DFT results

According to PBE, Eu<sub>2</sub>OSe (R-3m) has a theoretical density of 7.660 g/cm3, an average nearest-neighbor distance ⟨d<sub>NN</sub>⟩ of 2.713 Å, a lattice parameter a of 3.902 Å, a unit cell dimension c of 19.67 Å and an O-site bond length averaged over the 6 nearest neighbours of 2.630 Å.
At the r2SCAN level, PbCd<sub>6</sub>S<sub>7</sub> (R3m) shows a cell volume per atom of 26.7 Å3/atom.
At the LAK level, Co<sub>2</sub>NiCu<sub>2</sub> (R3m) (remark: doubtful: it includes the strain energy of another functional's geometry) shows an E<sub>form</sub> of 0.09 eV per atom.
According to PBEsol, LaAlO3 (Imma) (-3% biaxial strain in the (001) plane, other dimensions held) (remark: doubtful) has a directional harmonic mean hole mass ⟨1/m<sub>h</sub>*⟩⁻¹ of 0.952 m_e.
At the r2SCAN level, KRbAl<sub>2</sub>Ge<sub>2</sub>O<sub>8</sub> (P3) shows a calculated energy gap of 4.47 eV.
At the PET-OMAD-S (machine-learned potential) level, Al<sub>2</sub>NP (P-4m2) (under biaxial strain of +2.4% in the (110) plane) shows a lowest zone-center optical phonon frequency (negative if imaginary) of 197.4 cm^-1.
At the PBEsol level, zinc blende ZnSe (F-43m) shows a theoretical density of 5.370 g/cm3, an average nearest-neighbor distance ⟨d<sub>NN</sub>⟩ of 2.438 Å, a lattice parameter a of 5.631 Å and a Se-site bond length averaged over the 4 nearest neighbours of 2.438 Å. In experiments on it, the density is 5.266 g/cm³ (cubic, 300 K) and a = 5.668 Å (300 K).
According to PBE, ordered Hf<sub>0.5</sub>Zr<sub>0.5</sub>O<sub>2</sub> (P-4m2) (under biaxial strain of -1% in the (001) plane) has a calculated energy gap of 4.34 eV.
At the PBEsol level, WGe<sub>2</sub> (I4/mmm) ([100], [001] shear strain component = +3%) shows an average nearest-neighbor distance ⟨d<sub>NN</sub>⟩ of 2.668 Å, a distance from germanium to the closest atom in its first coordination shell of 2.668 Å and a longest Ge–X distance (X = first-shell neighbor) of 2.766 Å.
At the PBEsol level, AgLiS (Pnma) shows a cell volume per atom of 18.2 Å3/atom.
At the MACE-MPA-0 (machine-learned potential) level, Mo<sub>2</sub>CoS<sub>4</sub> (C2/m) (under biaxial strain of -0.75% in the (010) plane) shows a ΔE vs. the undeformed cell of 1.117 meV atom⁻¹ and an average of the two in-plane principal stresses (tension taken as positive) of -1.561 GPa.
At the vdW-DF level, Co₃TlN (Pm3̄m) (spins ferromagnetic) shows a N(E) within ~0.4 eV of E<sub>F</sub> of 0.945 states/eV per atom, a spin polarization near E<sub>F</sub> of -49.64 % and a largest on-site spin moment of 0.989 μB.
According to LDA, PbTaCSn (P3m1) has a N(E) within ~0.4 eV of E<sub>F</sub> of 0.576 states/eV per atom.
At the EAM (force field) level, PtAu (P-6m2) shows a Hill shear modulus of 40.23 GPa, a Young's modulus (Voigt–Reuss–Hill average) of 111.6 GPa, an elastic stiffness constant C<sub>11</sub> of 223.3 GPa, an elastic stiffness constant C<sub>12</sub> of 143.0 GPa, an elastic stiffness constant C<sub>13</sub> of 127.2 GPa and an elastic stiffness constant C<sub>33</sub> of 247.2 GPa.
At the rSCAN level, cubic BaTiO3 (Pm-3m) shows an E<sub>form</sub> of -3.42 eV per atom. In experiments on BaTiO3 (P4mm), the formation enthalpy is -1660 kJ/mol (298 K, Barin's thermochemical tables).
At the rev-vdW-DF2 level, Sn<sub>8</sub>S<sub>3</sub>Se<sub>3</sub>Te<sub>2</sub> (Pm) (uniaxially strained by -1.5% along [100]) shows a longest Se–X distance (X = first-shell neighbor) of 2.841 Å and an average strain perpendicular to the loading direction of 0.437 %.
According to RPBE, hexagonal-diamond Ge (initial structure: lonsdaleite) has a structural energy difference relative to the P63/mmc form of 6.31 meV atom⁻¹.
According to PBEsol, trigonal K<sub>3</sub>NaSe<sub>2</sub>O<sub>8</sub> (uniaxially strained by +1.5% along [1-100]) (remark: doubtful) has a directional harmonic mean hole mass ⟨1/m<sub>h</sub>*⟩⁻¹ of 6.055 m_e.
According to PBE, Hf<sub>4</sub>GeAlC<sub>2</sub> (P-6m2) has an E<sub>form</sub> of -0.80 eV per atom.
According to PBE, BaPbSn<sub>2</sub>O<sub>6</sub> (I-42m) (+3% (001) biaxial strain, out-of-plane dimension fixed) has a ΔE vs. the undeformed cell of 21.71 meV atom⁻¹ and an average of the two in-plane principal stresses (tension taken as positive) of 7.786 GPa.
According to revPBE, ZrNbN<sub>2</sub> (Pmm2) has a N(E) within ~0.2 eV of E<sub>F</sub> of 0.521 states/eV per atom and a Fermi-surface average of v<sub>F</sub> of 3.371 10⁵ m/s.
According to revTPSS, Pb<sub>3</sub>HgS<sub>2</sub>Te<sub>2</sub> (P4/mmm) has a calculated energy gap of 0.00 eV.
At the PBEsol level, stannite-type Cu<sub>2</sub>ZnGeSe<sub>4</sub> shows a cell volume per atom of 21.5 Å3/atom. When Cu2ZnGeSe4 (I-42m) is measured, the volume is 21.73 Å³/atom (diffraction).
At the PBE0@PBE level, MgAl<sub>4</sub>ZrN<sub>6</sub> (Cm) shows a calculated minimum direct band gap of 5.629 eV.
According to PBEsol, Al3P2As (P3m1) has a static dielectric constant ε<sub>0</sub> of 10.9.
According to PBEsol, Ag<sub>3</sub>In (P-3m1) has a lowest zone-center optical phonon frequency (negative if imaginary) of 50.88 cm^-1.
At the SevenNet-l3i5 (machine-learned potential) level, TiNiCu<sub>2</sub>Al<sub>8</sub> (P422) (under biaxial strain of +1.2% in the (110) plane) shows a ΔE vs. the undeformed cell of 1.342 meV atom⁻¹ and an average of the two in-plane principal stresses (tension taken as positive) of 1.135 GPa.
According to Tersoff (force field), ordered Ge<sub>0.25</sub>Si<sub>0.75</sub> (P2/m) has a cell volume per atom of 20.6 Å3/atom.
According to r2SCAN, wurtzite InAs (P63mc) has a bulk modulus K of 57 GPa. Measurements on InAs (F-43m) find a bulk modulus of 61 GPa.
According to PBEsol, a sheet of Ge2SSe (remark: doubtful) has an electron effective mass m* of 0.30 m_e.
According to PET-OMat-S (machine-learned potential), ordered TaAs<sub>1.5</sub>P<sub>0.5</sub> (Cm) (uniaxially strained by -2% along [001]) has a cell volume per atom of 17.7 Å3/atom.
At the PBEsol level, In4PNSb2 (Pmm2) shows a theoretical density of 5.862 g/cm3, an average nearest-neighbor distance ⟨d<sub>NN</sub>⟩ of 2.530 Å, a lattice parameter a of 4.169 Å, a b-axis lattice constant of 4.282 Å, a unit cell dimension c of 11.86 Å and a N-site bond length averaged over the 4 nearest neighbours of 2.304 Å.